First-principles data

[PBEsol] ThCo2H2 in P6/mmm (remark: without LO-TO splitting): highest zone-center phonon = 1176 cm⁻¹
[PBEsol] Hg3 S1 Te2 in P3m1, +1.5% [0001] uniaxial strain, lateral dimensions fixed: lowest optical phonon at the zone centre (negative if imaginary) = 19.26 cm⁻¹
[PET-OMAD-S (machine-learned potential)] C1 Mo1 Si1 W1 in Pmm2, -0.5% biaxial strain parallel to (100): volume = 12.6 Å³ per atom
[PBE+D3(BJ)] Al4 As1 Sb3 in I-42m, +2.4% biaxial strain parallel to (001): hole mass (harmonic mean over directions) = 0.167 m_e
[PBE] Al6 Cu1 Ru5 in Cmmm (remark: doubtful: it includes the strain energy of another functional's geometry): formation energy = -0.63 eV per atom
[RPBE] MnCo2Ni in Pmm2: density of states within about 0.2 eV of the Fermi level = 1.394 states/eV per atom, mean Fermi velocity = 1.996 10⁵ m/s, spin polarisation near the Fermi level = -2.99 %, largest spin moment on one atom = 2.717 μB
[PBE] Ge1 Ir1 Nb1 in Pnma: volume = 15.9 Å³ per atom; vs experiment: volume 15.52 Å³/atom (diffraction)
[PBE] defect chalcopyrite zinc selenogallate in I-4: volume = 25.1 Å³ per atom
[PBE] Ge1 Ni1 Pt6 in P4/mmm (remark: doubtful): largest spin moment on one atom = 0.787 μB
[PBE] WCo2Al in Fm-3m, spins ferromagnetic (remark: doubtful): density of states within about 0.4 eV of the Fermi level = 0.879 states/eV per atom, spin polarisation near the Fermi level = -20.68 %
[PBEsol] Co1 Ir1 Ru1 Ta1 in Pmmm: volume = 13.6 Å³ per atom
[PBE] C1 N1 Ru1 W1 in Pmm2, cell parameters taken from TaWCN: mean distance to the nearest neighbour = 2.179 Å, mean distance from the Ru site to its 6 nearest neighbours = 2.253 Å
[PET-OMat-S (machine-learned potential)] Al10 Mn1 Ta1 in P312: formation energy = -0.14 eV per atom
[LDA] Ge1 O8 Si3 in C2/m, +2.25% biaxial strain parallel to (010): theoretical smallest direct gap = 3.860 eV
[PW91] Al1 Lu1 Pd1 Zn1 in F-43m: density of states within about 0.2 eV of the Fermi level = 0.405 states/eV per atom, mean Fermi velocity = 6.349 10⁵ m/s, elastic constant C11 = 130.9 GPa, elastic constant C12 = 96.17 GPa
[r2SCAN] Cd3 Mn1 Te4 in Pmm2, +4.5% biaxial strain parallel to (001): longest distance from Te to its first shell of neighbours = 2.872 Å, strain normal to the (001) plane = -6.432 %
[GFN1-xTB (tight binding)] Co3 Ni1 Si8 in Cmmm, +0.8% biaxial strain parallel to (001): volume = 14.0 Å³ per atom
[PET-OMat-S (machine-learned potential)] CaMgOS in R3m, at 7.5 GPa: volume = 14.8 Å³ per atom
[non-SCC DFTB (tight binding)] SiO2 in I41/amd: energy relative to the C2/c structure = 309.5 meV/atom
[PBEsol] O6 Re1 W1, two-dimensional crystal (remark: doubtful): density of states within about 0.2 eV of the Fermi level = 0.273 states/eV per atom
[PBE] Tb3Ni3As4 in I-43d: lattice constant a = 9.056 Å
[HSE06@PBE] Ge2 P3 Si1, two-dimensional crystal, in-plane εxx = εyy = +4.5%: ionization energy = 5.94 eV
[WC] As3 In4 P1 in I-42m: theoretical band gap = 0.00 eV
[PET-OMat-S (machine-learned potential)] B4 Ga1 N5 in R3m, -1% biaxial strain parallel to (10-10): volume = 6.9 Å³ per atom